Calculated properties

DFT-HSE06 predicts that LiCdInSe$_3$ (010) (space group Cm) (10.5 Å film) has a computed smallest direct gap of 2.544 eV.
r2SCAN+rVV10 gives InGaSTe (space group P$\bar{3}$m1) a computed smallest direct gap of 0.186 eV.
In the lab, bulk LuPO4 (I41/amd) shows an optical gap of 8.6 eV (host exciton creation energy). DFT-HSE06 gives the (001) surface of LuPO4 (space group I41/a) (13.7 Å film) a computed smallest direct gap of 6.729 eV.
HSE06+D3 gives a sheet of WMoS3Te (space group Pm) (1 layer) a computed smallest direct gap of 1.988 eV.
HSE06+D3 gives a two-dimensional crystal of Hf$_4$ZrS$_{10}$ (space group C2/m) (2 layers) a computed smallest direct gap of 2.027 eV.
HSE03 predicts that BaBiBO$_4$ (space group C2/m) has a computed smallest direct gap of 4.484 eV and a hole eff. mass (directional harmonic avg.) of 2.822 mₑ.
HSE06+D3(BJ) gives a sheet of Pt4S5Te3 (space group Pm) (1 layer) a computed smallest direct gap of 1.492 eV.
DFT-PBEsol predicts that the (110) surface of In2PSb (space group I-42d) (6.6 Å film) has a computed smallest direct gap of 0.571 eV.
TASK predicts that Pb$_2$Cd$_2$SnSe$_5$ (11$\bar{2}$0) (space group R$\bar{3}$m) (4.2 Å film) has a computed smallest direct gap of 2.369 eV.
DFT-HSE06 predicts that CsAgSnCl$_6$ (space group P312) has a computed smallest direct gap of 3.211 eV.
HSE03 predicts that monoclinic ScOF (010) (space group P2$_1$/c) (7.7 Å film) has a computed smallest direct gap of 3.325 eV.
HISS predicts that the (010) surface of Ta3O7F (space group Cmmm) (10.7 Å film) has a computed smallest direct gap of 4.879 eV.
PBEsol+D3(BJ) predicts that a two-dimensional crystal of CuAsO$_2$ (space group P$\bar{1}$) (1 layer) has a computed smallest direct gap of 1.961 eV.
HISS predicts that MgPbSnS$_3$ (11$\bar{2}$0) (space group P3m1) (9.9 Å film) has a computed smallest direct gap of 1.297 eV.
vdW-DF3-opt1 predicts that BaBiS$_2$F (100) (space group P4/nmm) (10.3 Å film) (remark: doubtful: the gap is so narrow that the bands may be crossed or inverted) has a computed smallest direct gap of 0.385 eV.
HISS predicts that the (10-10) surface of K5LiSb2 (space group R-3m) (5.1 Å film) has a computed smallest direct gap of 0.551 eV.
HISS gives a two-dimensional crystal of Hf$_3$SnS$_8$ (space group P2/m) (1 layer) a computed smallest direct gap of 2.786 eV and a hole eff. mass (directional harmonic avg.) of 0.420 mₑ.
HSE12s predicts that RuIr$_2$Cu$_2$Al$_4$ (100) (space group I$\bar{4}$m2) (4.0 Å film) (remark: doubtful) has a computed smallest direct gap of 0.230 eV.
When bulk CuInS2 (chalcopyrite, I-42d) is measured, the band gap is 1.53 eV (single crystal, 300 K, spectroscopic ellipsometry). DFT-PBEsol gives the (100) surface of CuInS2 (space group Pnma) (12.8 Å film) a computed smallest direct gap of 0.723 eV.
Experimentally, bulk TiO2 (anatase, I41/amd) has a smallest direct gap of 3.98 eV (experiment quoted from earlier work). DFT-r2SCAN predicts that the (101) surface of anatase TiO2 (space group I41/amd) (7.0 Å film) has a computed smallest direct gap of 3.668 eV.
DFT-r2SCAN predicts that Ba$_2$TlPCl$_2$ (11$\bar{2}$0) (space group P$\bar{6}$m2) (6.7 Å film) has a computed smallest direct gap of 0.308 eV.
DFT-HSE06 gives Ba$_2$AuO$_2$Br (11$\bar{2}$0) (space group R$\bar{3}$m) (8.6 Å film) a computed smallest direct gap of 3.264 eV.
HISS predicts that Au$_2$SeCl$_2$ (space group P$\bar{1}$) has a computed smallest direct gap of 1.448 eV and a hole eff. mass (directional harmonic avg.) of 0.553 mₑ.
GW (G₀W₀@r2SCAN) gives MgPb$_2$Se$_3$ (space group P$\bar{3}$m1) a computed smallest direct gap of 0.944 eV.
Measurements on bulk AgInTe2 (I-42d) find a smallest direct gap of 1.12 eV (300 K, absorption). N12-SX predicts that AgInTe$_2$ (010) (space group Pna2$_1$) (9.1 Å film) has a computed smallest direct gap of 1.919 eV.
DFT-r2SCAN predicts that TlCdSb (010) (space group Pnma) (4.9 Å film) has a computed smallest direct gap of 0.668 eV.
TASK gives Al5NP3As (space group Imm2) a computed smallest direct gap of 2.115 eV.
HSEsol+SOC predicts that a (11-20) film of MgLa2HfO6 (about 11 Å thick, with S for the outermost O) has a computed smallest direct gap of 4.145 eV.
As measured, GeBiSbTe4 (trigonal, R-3m) has a band gap of 0.2 eV. rev-vdW-DF2 predicts that GeBiSbTe4 (space group C2/m) has a computed smallest direct gap of 0.337 eV.
DFT-PBEsol predicts that the (11-20) surface of KICl2 (space group P63/mmc) (10.0 Å film) has a computed smallest direct gap of 2.078 eV.
DFT-HSE06 predicts that Ba$_2$CaSeO$_6$ (110) (space group Fm$\bar{3}$m) (8.7 Å film) has a computed smallest direct gap of 3.213 eV.
DFT-HSE06 gives B$_2$NP (100) (space group Pmn2$_1$) (4.3 Å film) a computed smallest direct gap of 1.732 eV.